1. Cd3HgZnSe5 (space group P1), Br substituting for Se (site 4 of 6), 1 in 20: LDA computed gap between filled and empty levels 0.000 eV
2. VTaO4 (space group I41md): PBEsol volume 10.9 Å³/atom
3. AuAg3, (111) film, about 10 Å thick: LDA (remark: doubtful) density of states within about 0.2 eV of the Fermi level 0.237 states/eV per atom
4. Ag2La (space group Imma), point defect Mg_Ag, on 1 of 16 sublattice sites: PET-MAD-S 1.6 (machine-learned potential) substitution energy 0.18 eV
5. ordered Hf0.5Zr0.5S1.5Se0.5 (space group P3m1), point defect I_S (site 1 of 3), on 1 of 12 sublattice sites: PBE+D3(BJ) (remark: doubtful) net spin moment of the cell 0.357 μB, largest spin moment on one atom 0.058 μB
6. (11-20) CuPt-ordered InSb0.5As0.5 surface, t_film = 9.1 Å: PBE electron affinity 4.06 eV
7. (11-20) h-magnesium oxide surface, t_film = 7.0 Å: HSE06@PBE computed smallest direct gap 4.591 eV [lab value: bulk MgO (Fm-3m): band gap = 7.8 eV (direct)]
8. ScInTe3 (space group Cm), nanosheet, 3 monolayers: PBE+D3(BJ) (remark: doubtful) work function 4.70 eV
9. alpha-germanium telluride (space group R3m), point defect I_Te, on 1 of 16 sublattice sites: LDA substitution energy 0.21 eV
10. (010) Sn4Cu surface (space group Ccce), t_film = 12.1 Å: PBE surface energy 0.32 J/m2
11. (11-20) strontium subnitride surface (space group R-3m), t_film = 5.7 Å: r²SCAN+D3(BJ) surface energy 0.81 J/m2
12. manganese phosphorus trisulfide (space group C2/m), nanosheet, 1L: r²SCAN+rVV10 (remark: not the ground state) ionization potential 5.72 eV
13. alpha-germanium selenide, nanosheet, 1L: rVV10 computed smallest direct gap 1.226 eV [lab value: GeSe (Pnma): smallest direct gap = 1.52 eV (nanostructure, 4 layers, diffuse reflectance)]
14. MnVInB2 (space group C2/m): SevenNet-0 (machine-learned potential) (remark: doubtful: it relaxed to a cell whose proportions differ from the given one's by over 8%) volume 11.1 Å³/atom
15. rock-salt cesium chloride, point defect Se_Cl, on 1 of 16 sublattice sites: PBE net spin moment of the cell 1 μB
16. Be2Si2As3P (space group Pm), Ga substituting for Si (next to 2 As and 2 P), 1 in 8: RPBE (remark: doubtful: it includes the strain energy of another functional's geometry) substitution energy -0.43 eV
17. ZnGeN2 (space group R3m): PET-OMAD-S (machine-learned potential) volume 11.5 Å³/atom [lab value: ZnGeN2 (Pna21): volume = 11.40 Å³/atom (diffraction)]
18. Heusler MnNi2Sb, point defect Li_Ni, 25% Li doping: LDA density of states within about 0.4 eV of the Fermi level 0.526 states/eV per atom, spin polarisation near the Fermi level -16.58 %, net spin moment of the cell 8.245 μB, largest spin moment on one atom 3.562 μB
19. ordered Si0.5Ge0.5 (space group P3m1), point defect S_Ge (site 1 of 3), on 1 of 12 sublattice sites: PBEsol computed gap between filled and empty levels 0.000 eV
20. (010) ordered NiGe0.5Si0.5 surface (space group Pmc21), t_film = 11.5 Å: revPBE (remark: doubtful: it includes the strain energy of another functional's geometry) surface energy 1.89 J/m2
21. ordered Si0.5Ge0.125Sn0.375 (space group P2), point defect Bi_Si (site 1 of 3), 6.25% Bi doping: PBE (remark: doubtful) density of states within about 0.4 eV of the Fermi level 0.146 states/eV per atom
22. rammelsbergite (nickel diarsenide), (100) facet, t_film = 11.7 Å: PBEsol work function 4.78 eV
23. WC-type niobium nitride: PBEsol volume 10.7 Å³/atom [lab value: volume = 10.44 Å³/atom (diffraction)]
24. (100) ScLa3 surface (space group Imm2), t_film = 5.4 Å: PBEsol work function 2.87 eV
25. ordered W0.5Mo0.5Se2 (space group Pm): PBE+D3(BJ) lattice constant a 5.691 Å, lattice constant b 3.285 Å, lattice constant c 6.630 Å, density 8.327 g/cm³, mean distance to the nearest neighbour 2.531 Å, β of the conventional cell 106.6 °
26. nisbite (nickel diantimonide), (010) facet, t_film = 15.9 Å: PBE density of states within about 0.2 eV of the Fermi level 0.506 states/eV per atom
27. Cr2FeCoO6 (space group R3): HSE06 magnetic moment 1.10 μB/atom
28. lanthanum yttrium oxide (space group P3m1), point defect N_O (site 7 of 9), 3.7% N doping: revPBE (remark: doubtful) net spin moment of the cell 1 μB, largest spin moment on one atom 0.580 μB
29. SnZnSe2 (space group R3m): SevenNet-l3i5+D3(BJ) (machine-learned potential) (remark: without LO-TO splitting) highest zone-center phonon 235 cm-1
30. B6N3As2P (space group Cm): GFN1-xTB (tight binding) (remark: doubtful: the cell and its end members may not have kept one structure) energy of mixing from B2NP and B2NAs in the Cm structure 8.366 meV/atom
31. Cs2PtCl3F3 (space group No. 42), neutral Cl on the Pt site, 36-atom cell: r²SCAN+rVV10 (remark: doubtful: the cell's symmetry or starting geometry may have kept it from a lower structure) largest spin moment on one atom 0.349 μB
32. ZrTiO4 (space group C2/m), (100) surface, 12.1 Å film: SevenNet-0 (machine-learned potential) surface energy 0.74 J/m2